Ir4Cd3Si [I4/mmm] was studied in r²SCAN+SOC, where its E_form equals 0.07 eV/atom.
AlLiScSn [Pmmm, no. 47] was studied in DFT-HSE06 (remark: without LO-TO splitting), where its maximum zone-center phonon frequency (no LO-TO splitting) equals 367 1/cm.
Within DFT-HSE06, Na2BePbP2 [P3m1] (-3% biaxial strain in the (0001) plane) is found to have an ε_zz (z normal to the (0001) plane) of 1.133 %.
Within DFT-r2SCAN, As4CdGa2Ge [I-42m, no. 121] is found to have a bulk modulus B of 67 GPa.
Within DFT-PBEsol, Cd2Sb2Zn [P3m1, no. 156] (same cell size and shape as Mg2ZnSb2) is found to have a bulk modulus B of 62 GPa.
Ir2Co3PtAl2 [Pmmm] (+0.5% biaxial strain in the (001) plane) was studied in DFT-PBEsol, where its magnetic moment per atom equals 0.58 Bohr magnetons per atom.
InNZn [P4/nmm, no. 129] was studied in DFT-HSE06, where its calculated electronic band gap equals 0.00 eV.
zinc selenide (ZnSe) [R3m, no. 160] (ε_biax = +1% in the (0001) plane) was studied in Stillinger-Weber (force field), where its mean atomic volume equals 23.0 Å3/atom. Measurements on unstrained ZnSe (F-43m) find a volume of 22.76 Å³/atom (diffraction).
Within N12, CdZnSe2 [P4/mmm] is found to have a density of states N(E) averaged over approximately E_F ± 0.2 eV of 0.323 states/eV per atom, an avg. Fermi velocity v_F of 3.698 10⁵ m/s, a G_VRH of 29.08 GPa, an aggregate Young's modulus Y (VRH) of 76.24 GPa, a C11 of 105.7 GPa and a C12 of 49.56 GPa.
Zn2CdTe3 [Cmc21] was studied in DFT-r2SCAN (remark: without LO-TO splitting), where its maximum zone-center phonon frequency (no LO-TO splitting) equals 178 1/cm.
Within DFT-r2SCAN, AlO3Si [P-31m, no. 162] (+2% uniaxial strain parallel to [1-100]) is found to have a mean atomic volume of 10.9 Å3/atom.
Within BEEF-vdW, Ag2HgSbTe4 [I-42m] is found to have an E_form of -0.01 eV/atom.